Calculations on Co₇O₈ in Fm3̄m with r2SCAN+U yield an atomic volume of 9.9 Å3/atom.
Calculations on LiYS₂ in I4₁/amd with r2SCANh yield an atomic volume of 20.6 Å3/atom.
With r2SCAN+rVV10, we obtain for BiPdO₂I in Cmcm an atomic volume of 20.1 Å3/atom.
With HSE06, we obtain for ZnAl₃TiN₅ in P3m1 an atomic volume of 10.4 Å3/atom.
Calculations on NaTl₃ in Fm3̄m with r²SCAN yield an atomic volume of 28.3 Å3/atom.
With r²SCAN, we obtain for NaPtAu₂O₄ in C2/m an atomic volume of 14.1 Å3/atom.
With r²SCAN, we obtain for ZrCd₃ in Pm3̄m an atomic volume of 21.1 Å3/atom. As measured, ZrCd3 (P4/mmm) has a volume of 20.99 Å³/atom (diffraction).
With HSE06, we obtain for Ag2GeS3 in Cmc21 an atomic volume of 22.7 Å3/atom. Experimentally, it has a volume of 22.06 Å³/atom (diffraction).
Calculations on KBa₂GdS₄ in I4̄2m with GGA-PBE yield an atomic volume of 29.1 Å3/atom.
With HSE06+D3, we obtain for Nb₂O₃I₄ in C2 an atomic volume of 26.6 Å3/atom.
With r2SCAN+U, we obtain for MnTe6O13 in R-3 an atomic volume of 14.8 Å3/atom. Experimentally, it has a volume of 14.57 Å³/atom (298 K, diffraction).
With r2SCAN+rVV10, we obtain for MnCrSi₂N₄ in P2₁ an atomic volume of 10.5 Å3/atom.